Formula	Space group	observed	Theory	E_form [eV/atom]
Lu2O3	Ia-3	formation enthalpy = -1878 kJ/mol (powder, 298 K, combustion calorimetry)	optB88-vdW	-3.83
C15 ZrCr2	Fd-3m	-	MS2	0.14
alpha-Al2O3	R-3c	formation enthalpy = -1675.7 kJ/mol (rhombohedral, 298 K)	vdW-DF2	-3.35
orthorhombic Sr2SnSe5	P2_12_12	-	RPBE	-1.10